Calculations on Zr3Rh2PdAlIn2 [Amm2] (-2% biaxial strain in the (001) plane) with PET-OMAD-S (machine-learned potential) yield a V/N of 18 A^3/atom.
With rMS-RPBEl, we obtain for cubic Nb6MnAl [Pm-3, cubic] a density of states N(E) averaged over approximately EF ± 0.2 eV of 0.660 states/eV per atom.
With PBEsol, we obtain for tetragonal Na2H4ScO4Cl [P4/nmm, tetragonal] a bulk modulus of 31 GPa.
Calculations on orthorhombic Fe4PtPdNi2 [Cmmm, orthorhombic] (10 GPa) with PBEsol yield a density of states N(E) averaged over approximately EF ± 0.2 eV of 0.594 states/eV per atom, a spin polarization around the Fermi energy of -34.62 %, a Hill shear modulus of 112.2 GPa, an E_VRH of 294.4 GPa, a highest spin magnetic moment among all atomic sites of 2.669 μ_B and a Voigt-Reuss-Hill Poisson ratio ν_VRH of 0.312.
With PET-OMat-S (machine-learned potential), we obtain for hexagonal Nb2Ir3Co3 [P-6m2, hexagonal] a stiffness matrix element C44 of 105.4 GPa, a Voigt-Reuss-Hill Poisson ratio ν_VRH of 0.284, an aggregate compressional wave velocity VP of 5.467 km s⁻¹, a transverse sound velocity vt of the polycrystalline aggregate of 3.004 km s⁻¹ and a Debye temperature derived from elastic moduli of 414.9 K.
With r²SCAN+D3(BJ), we obtain for dry ice (CO2) (remark: doubtful) an orientationally averaged effective hole mass (harmonic average) of 4.484 m_0.
With TM, we obtain for a sheet of AmOBr (+2.25% biaxial strain in its plane) a highest spin magnetic moment among all atomic sites of 5.986 μ_B.
With PBEsol, we obtain for CaV2Se4 [Pnma] (remark: doubtful: the average over energy may be far from the value at the Fermi level itself, and can even change the other way) a density of states N(E) averaged over approximately EF ± 0.4 eV of 0.672 states/eV per atom.
With HSE06+D3, we obtain for In2GaTeSe2 [Cm] (-3% uniaxial strain along [100]) a theoretical direct band gap of 1.338 eV.
Calculations on orthorhombic Ti3NbCN3 [Amm2, orthorhombic] with PBEsol yield a softest optical mode frequency at q = 0 (negative if unstable) of 154.9 cm⁻¹.
Calculations on rocksalt TaC with PBEsol yield a density of states N(E) averaged over approximately EF ± 0.2 eV of 0.310 states/eV per atom, an average band velocity magnitude at EF of 9.573 10⁵ m/s, a Hill shear modulus of 230.8 GPa, an E_VRH of 566.6 GPa, a stiffness matrix element C11 of 777.2 GPa and a stiffness matrix element C12 of 131.5 GPa. Measurements on it find a shear modulus of 216 GPa (room-temperature experiment of Brown et al. 1966), a Young's modulus of 560 GPa, a C11 of 595 GPa (B1, single crystal, ultrasonics) and a C12 of 150 GPa (B1, single crystal, neutron data).
With r2SCAN, we obtain for Mo2Rh3Co3 [Amm2] a density of states N(E) averaged over approximately EF ± 0.2 eV of 0.630 states/eV per atom, a spin polarization around the Fermi energy of 11.81 % and a highest spin magnetic moment among all atomic sites of 1.298 μ_B.
With HSE06, we obtain for tetragonal ordered LaNi2Ga0.5Al1.5 [P-4m2, tetragonal] a density of states N(E) averaged over approximately EF ± 0.2 eV of 0.577 states/eV per atom.
With r2SCAN, we obtain for orthorhombic VIrRhCo [Pmmm, orthorhombic] (8 GPa) a first-shell Co bond distance (max.) of 2.628 angstrom and a volume strain εV of -2.510 %.
Calculations on LiKSO4 [I-4] with HSE06+BSE yield an electron–hole binding energy of the lowest direct excitonic state of 1.822 eV and a n(589 nm) with excitonic effects of 1.520. When LiKSO4 (hexagonal, P63) is measured, the refractive index is 1.4759 (at 486.1 nm, along c).
Calculations on hexagonal HfRuGe [P-6m2, hexagonal] with r2SCAN yield a crystallographic density Dx of 11.80 g/cm3, a mean distance to the closest neighbouring atom of 2.626 angstrom, an a-axis length of 4.290 angstrom, a cell parameter along the c axis of 3.108 angstrom and a mean Hf-site bond distance (CN = 14) of 2.950 angstrom.
Calculations on monoclinic ScBr2I [C2/m, monoclinic] with r²SCAN+D3(BJ) yield a theoretical direct band gap of 2.962 eV.
With r2SCAN, we obtain for monoclinic Sc4SiS4 [Cc, monoclinic] a density of states N(E) averaged over approximately EF ± 0.4 eV of 0.503 states/eV per atom.
With r²SCANh, we obtain for trigonal B4P3As [P3m1, trigonal] (+3.6% [11-20]/[1-100] shear strain) a theoretical direct band gap of 2.737 eV.
Calculations on cubic Ru5Co3 [Im-3m, cubic] with MS-B86bl yield a density of states N(E) averaged over approximately EF ± 0.2 eV of 1.361 states/eV per atom, a spin polarization around the Fermi energy of 19.77 % and a highest spin magnetic moment among all atomic sites of 2.059 μ_B.
Calculations on Pd3Au4 [Immm] with WC (remark: doubtful: it includes the strain energy of another functional's geometry) yield a ΔEf of -0.1 eV atom⁻¹.
With PBEsol, we obtain for Y6TaO12 [R-3] an a-axis length of 9.728 angstrom, a cell parameter along the c axis of 9.251 angstrom, a crystallographic density Dx of 5.955 g/cm3 and a mean distance to the closest neighbouring atom of 2.123 angstrom.
Calculations on orthorhombic HfSe2 [Pca21, orthorhombic] with BLYP yield an average electron effective mass of 1.12 m_0.
Calculations on rhombohedral ordered Mg0.8Zn0.2S [R3m, rhombohedral] (-0.75% axial strain in the [11-20] direction) with GW (G₀W₀@r²SCAN) yield a theoretical band gap of 4.4 eV.